First-principles data

HISS predicts that the (001) surface of K2NaNbSe4 in I-42m (10.9 Å film) has a computed lowest direct band-gap energy E_dir of 2.574 eV.
SCAN gives the (11-20) surface of BaVAsO6 in P312 (5.0 Å film) a computed lowest direct band-gap energy E_dir of 3.355 eV.
HSE predicts that an In3NAsSb(010) slab in Cm, no. 8 (6.1 Å film) has a computed lowest direct band-gap energy E_dir of 1.191 eV.
GAM gives a 2D sheet of LiInI4O12 in P-1, no. 2 (2 layers) a computed lowest direct band-gap energy E_dir of 3.511 eV. Experiment gives bulk LiInI4O12 (P-1) a band gap of 4.27 eV (optical diffuse reflectance).
r²SCAN predicts that a Ca2HgSn(110) slab in Fm-3m, no. 225 (16.0 Å film) (remark: doubtful: the gap is so narrow that the bands may be crossed or inverted) has a computed lowest direct band-gap energy E_dir of 0.163 eV.
HSE predicts that La3NPSb in P21/m, no. 11 has a computed lowest direct band-gap energy E_dir of 0.200 eV.
HSE gives an AcSCl(110) slab in F-43m, no. 216 (17.2 Å film) a computed lowest direct band-gap energy E_dir of 4.208 eV.
r²SCAN+D4 predicts that a LuInO3(001) slab in Pnma, no. 62 (10.8 Å film) has a computed lowest direct band-gap energy E_dir of 2.201 eV.